{"compound": "Ge2PBr", "system": "2D sheet", "method": "GGA-PBEsol", "electron affinity [eV]": 4.26}
{"compound": "MoTe2 (molybdenum(IV) telluride)", "system": "2D sheet", "method": "r²SCAN", "electron affinity [eV]": 3.95}
{"compound": "tetragonal Cr3NbN4", "space_group": "P4/mmm, no. 123", "system": "using the Ti3NbN4 cell parameters", "method": "revPBE", "density of states within about 0.2 eV of the Fermi energy [states/eV per atom]": 0.363, "spin polarization around the Fermi energy [%]": 20.49, "maximum local spin moment [μB]": 2.815}
{"compound": "monoclinic CuC5N3H4S", "space_group": "P21, no. 4", "system": "external pressure of 4 GPa", "method": "HSEsol", "calculated band gap Eg [eV]": 2.36}
{"compound": "tetragonal MgAg2SiSe4", "space_group": "I-4, no. 82", "method": "GGA-PBEsol", "density [g/cm^3]": 4.945, "average nearest-neighbor distance [Å]": 2.410, "cell length a [Å]": 5.893, "unit-cell edge length c [Å]": 11.29, "average first-shell bond length around the Se site [Å]": 2.296}
{"compound": "rhombohedral ZrSiC2", "space_group": "R3m, no. 160", "system": "uniaxially strained by -0.8% along [0001]", "method": "HSE06@PBE", "calculated band gap Eg [eV]": 1.82}
{"compound": "monoclinic Sc2TiSiO7", "space_group": "Cm, no. 8", "method": "GGA-PBEsol", "cell length a [Å]": 6.402, "b-axis lattice constant [Å]": 8.669, "unit-cell edge length c [Å]": 4.952, "density [g/cm^3]": 3.429, "average nearest-neighbor distance [Å]": 1.778, "lattice angle β of the conventional cell [°]": 101.7}
{"compound": "trigonal InGa5As3P3", "space_group": "P3m1, no. 156", "method": "PET-OMat-S+D3(BJ) (machine-learned potential)", "remark": "without LO-TO splitting", "ω_max(Γ) [cm⁻¹]": 363}
{"compound": "α-elemental tin", "space_group": "Fd-3m, no. 227", "method": "rev-vdW-DF2", "volume [A^3/atom]": 37.2, "experiment": "volume 34.19 Å³/atom (diffraction)"}
{"compound": "Bi2Se3 (dibismuth triselenide)", "system": "2D sheet", "method": "HSE06@PBE", "valence band maximum below the vacuum level [eV]": 6.24}
{"compound": "cubic RbCdBr3 (rubidium cadmium tribromide)", "space_group": "Pm-3m, no. 221", "method": "PBE+D3(BJ)", "polycrystalline Poisson's ratio ν (Hill average)": 0.309, "longitudinal acoustic velocity (polycrystalline average) [km/s]": 3.197, "vt (polycrystal) [km/s]": 1.682, "elastic-constant Debye temperature TD [K]": 174.0}
{"compound": "TiMoS4", "space_group": "P-6m2", "method": "r2SCAN+D3(BJ)", "remark": "doubtful", "density of states within about 0.2 eV of the Fermi energy [states/eV per atom]": 0.150}